{"compound": "IrCuAl2(110)", "space_group": "Cmme", "system": "10.8 Å film", "method": "DFT (PBEsol)", "work function [eV]": 4.8}
{"compound": "W2V2S7Te", "space_group": "P3m1", "system": "P-on-S substitution (site 7 of 7), 4.76% P", "method": "PBE+D3(BJ)", "density of states within about 0.4 eV of the Fermi level [states/eV per atom]": 0.460, "spin polarisation near the Fermi level [%]": -21.86, "net spin moment of the cell [μB]": 4.32, "largest spin moment on one atom [μB]": 0.754}
{"compound": "Sn2SSe(11-20)", "space_group": "R-3m", "system": "8.3 Å film", "method": "DFT (r2SCAN)", "ionization energy [eV]": 4.7}
{"compound": "AgTaS3", "space_group": "Cmcm", "method": "DFT (PBEsol)", "lattice constant a [Å]": 3.334, "lattice constant b [Å]": 13.94, "lattice constant c [Å]": 7.701, "experimental value": "a = 3.376, b = 14.061, c = 7.749 Å (diffraction, on the paper's own axes)"}
{"compound": "Hf2NbN3", "space_group": "P-3m1", "system": "W substituting for Nb, 1 in 4", "method": "DFT (PBE)", "density of states within about 0.4 eV of the Fermi level [states/eV per atom]": 0.352}
{"compound": "BAlP2", "space_group": "R3m", "method": "hybrid DFT (HSE06)", "calculated band gap [eV]": 1.1}
{"compound": "Cs2Rb(010)", "space_group": "Fmmm", "system": "18.9 Å film", "method": "DFT (PBE)", "remark": "doubtful: it includes the strain energy of another functional's geometry", "surface energy [J/m2]": 0.1}
{"compound": "Ge2SiC", "space_group": "P-4m2", "system": "Al-on-Si substitution, 1 in 8", "method": "DFT (r2SCAN)", "lattice constant a [Å]": 3.552, "lattice constant c [Å]": 5.223, "mean distance from the doped site to its 4 nearest neighbours [Å]": 2.372, "change in volume per atom [%]": 0.436}
{"compound": "B3PN2", "space_group": "Cmc21", "method": "GFN1-xTB (tight binding)", "bulk modulus [GPa]": 276}
{"compound": "Ga2Al4As2PSb3", "space_group": "Pm", "method": "DFT (PBEsol)", "hole mass (harmonic mean over directions) [m_e]": 0.154, "shear modulus (Hill average) [GPa]": 34.82, "Young's modulus (Hill average) [GPa]": 87.99, "highest zone-centre vibration of the computed cell [cm⁻¹]": 407.3, "energy of mixing from Ga2Al4As3Sb3 and Ga2Al4P3Sb3 in the Pm structure [meV/atom]": 1.826, "Poisson's ratio (Hill average)": 0.264}
{"compound": "HfTa2C3", "space_group": "I4/mmm", "system": "Zr-on-Hf substitution, 1 in 5", "method": "WC", "remark": "doubtful: it includes the strain energy of another functional's geometry", "substitution energy [eV]": 0.2}
{"compound": "C11b moly disilicide(110)", "system": "13.5 Å film", "method": "vdW-DF-C09", "surface energy [J/m2]": 2.7}
{"compound": "BiSbSeTe2", "space_group": "R3m", "system": "neutral Bi on the Sb site, under +2.4% of biaxial strain in the (0001) plane, 35-atom cell, from the pure elements", "method": "PBE+D3(BJ)", "defect formation energy [eV]": -0.3}
{"compound": "CoRu(001)", "space_group": "Cmcm", "system": "5.9 Å film", "method": "DFT (PBEsol)", "net moment [μB/atom]": 0.6}
{"compound": "Si3Ge2C3", "space_group": "Fmm2", "method": "DFT (PBEsol)", "volume [Å³/atom]": 13}
{"compound": "PdAuSn8", "space_group": "C2", "system": "Bi-on-Sn substitution (site 1 of 2), 1 in 24", "method": "DFT (r2SCAN)", "remark": "doubtful: it includes the strain energy of another functional's geometry", "substitution energy [eV]": 0.2}
{"compound": "Al3PAs2", "space_group": "P3m1", "method": "DFT (PBE)", "mean electron mass [m_e]": 0.33}
{"compound": "SiGe", "space_group": "I-4m2", "system": "Ga substituting for Si (next to 2 Ge and 2 Si), 1 in 15", "method": "DFT (r2SCAN)", "remark": "doubtful: it includes the strain energy of another functional's geometry", "substitution energy [eV]": 0.5}
{"compound": "MgGeP2 (magnesium germanium diphosphide)", "space_group": "Pna2_1", "system": "(010) surface plane, 8.2 Å film", "method": "PBE+D3(BJ)", "remark": "doubtful: it includes the strain energy of another functional's geometry", "surface energy [J/m2]": 0.8}
{"compound": "YInGe2O7", "space_group": "C2", "method": "DFT (PBE)", "density [g/cm³]": 5.011, "mean distance to the nearest neighbour [Å]": 1.851, "lattice constant a [Å]": 6.926, "lattice constant b [Å]": 9.073, "lattice constant c [Å]": 4.964, "β of the conventional cell [°]": 101.6}
{"compound": "MgGaAlO4", "space_group": "Imma", "system": "Bi-on-Mg substitution, 1 in 4", "method": "PET-OMat-S (machine-learned potential)", "substitution energy [eV]": 6.7}
{"compound": "RhPd(110)", "space_group": "P4/mmm", "system": "9.6 Å film", "method": "SevenNet-0 (machine-learned potential)", "surface energy [J/m2]": 1.4}
{"compound": "HfTiO4", "space_group": "Pnc2", "method": "vdW-DF-cx", "volume [Å³/atom]": 11}
{"compound": "In2Al2N3P", "space_group": "Cm", "system": "neutral Al-on-P antisite, 32-atom cell", "method": "DFT (PBE)", "calculated gap between filled and empty levels [eV]": 0.000}
{"compound": "MgZnGe2O6", "space_group": "R3", "system": "Au substituting for Zn, 1 in 4", "method": "PBE+D3(BJ)", "net spin moment of the cell [μB]": 1, "largest spin moment on one atom [μB]": 0.488}
{"compound": "Cd2HgZnTe4", "space_group": "C2", "method": "PBEsol+D3(BJ)", "mean electron mass [m_e]": 0.05}
{"compound": "CaF2 (calcium difluoride)", "space_group": "I4/mmm", "system": "neutral interstitial Cu, under +1% of biaxial strain in the (001) plane, 24-atom cell", "method": "HSE06+D3(BJ)", "calculated gap between filled and empty levels [eV]": 1.367, "net spin moment of the cell [μB]": 1, "largest spin moment on one atom [μB]": 0.355}
{"compound": "Ga5AlP3As3", "space_group": "Pm", "system": "neutral P vacancy (site 1 of 3), 24-atom cell", "method": "DFT (r2SCAN)", "calculated gap between filled and empty levels [eV]": 0.000}
{"compound": "Cd3HgZnSe5", "space_group": "P1", "system": "Bi-on-Se substitution (site 4 of 6), 1 in 20", "method": "r2SCAN+D4", "calculated gap between filled and empty levels [eV]": 0.000}
{"compound": "Ti2Cu", "space_group": "I4/mmm", "system": "(001) surface, 5.3 Å film", "method": "DFT (r2SCAN)", "mean distance to the nearest neighbour [Å]": 2.635, "distance between the film's outermost nuclei [Å]": 3.265, "shortest distance between two atoms [Å]": 2.635}
{"compound": "CdZnTe2", "space_group": "P3m1", "method": "PBE0@PBE", "calculated band gap [eV]": 2.2}
{"compound": "IrGa3", "space_group": "P42/mnm", "method": "DFT (PBEsol)", "lattice constant a [Å]": 6.509, "lattice constant c [Å]": 6.607, "experimental value": "a = 6.462, c = 6.569 Å (powder XRD)"}